2H-SiC by GFN1-xTB (tight binding) => computed smallest direct gap 4.220 eV [measured: SiC (3C, F-43m): smallest direct gap 6.0 eV (298 K)]
InB5N3P3 (space group Amm2) by r2SCAN+rVV10 => computed smallest direct gap 0.689 eV
B3PSb2 (space group P3m1) by r²SCAN => computed smallest direct gap 1.125 eV
HfSnO4 (space group P-4m2) by GW (G0W0@LDA) => computed smallest direct gap 3.213 eV
TiSiO4 (space group P21/c) by PBEsol => computed smallest direct gap 1.470 eV
YLuSi2O7 (space group C2), (001) biaxial strain, ε∥ = -2.25%, ε⊥ = 0 by PBE0@PBE => computed smallest direct gap 7.731 eV
Pb2TiSnO6 (space group Pmm2), -0.75% biaxial strain in the (100) plane by PBE => computed smallest direct gap 1.952 eV
InGaN2 (space group P-4m2), +5.4% shear strain between [110] and [001] by PBEsol => computed smallest direct gap 0.218 eV [measured: In0.5Ga0.5N (alloy, wurtzite, P63mc): band gap 1.75 eV (film, 295 K, optical absorption)]